Simulation summary

Q: What does DFT-r2SCAN give for a neutral vacancy on the O sublattice in RuCoSrO5 (C2/c) (O-rich chemical potentials)?
A: The E_form is 2.7 eV.

Task: estimate the r²SCAN+rVV10 result for ZrRhCu2 (I4/mmm).
Answer: formation energy per atom -0.4 eV/atom

Q: What does evGW0 from r²SCAN give for Al2Te2Se (Imm2)?
A: The Eg^dir (evGW₀) is 3.36 eV.

Q: What does r²SCAN+rVV10 give for Cu2HgGeSe3S (Cm)?
A: The density ρ is 6.31 g/cm³, the energy relative to the most stable decomposition products is 11 meV atom⁻¹ and the cohesive energy is 3.34 eV/atom.

Q: What does HSE06 with spin-orbit coupling where it matters, over all directions give for BaAs2O6 (C2/c)?
A: The effective mass of electrons is 0.51 mₑ.

Q: What does DFT-HSE06 give for WLuO4 (P2/c)?
A: The highest magnetic moment on any atom is 0.37 μ_B, the magnetic polarization J is 0.00 T and the magnetic energy difference ΔE = E_other − EFM (lowest-energy other order) is -7 meV per magnetic atom.

Task: estimate the HSEsol result for Sc2GeSe4 (Fd-3m).
Answer: formation energy per atom -1.4 eV/atom

Q: What does r²SCAN+rVV10 give for HgYKSe3 (Cmcm)?
A: The bulk modulus is 29 GPa.

Task: estimate the DFT-r2SCAN result for GaRhLi2 (F-43m).
Answer: magnetic moment per atom 0.0 Bohr magnetons per atom

Q: What does DFT-HSE06 give for Bi8Ga15CoP8 (C2)?
A: The computed band gap Eg is 0.0 eV.

Q: What does DFT-HSE06 give for BaAs3 (C2/m)?
A: The magnetic moment per atom is 0.0 Bohr magnetons per atom.

Task: estimate the r²SCANh result for NiK2P2 (Cmcm).
Answer: volume 24 Å^3/atom
Experimentally, it has a volume of 24.76 Å³/atom (diffraction).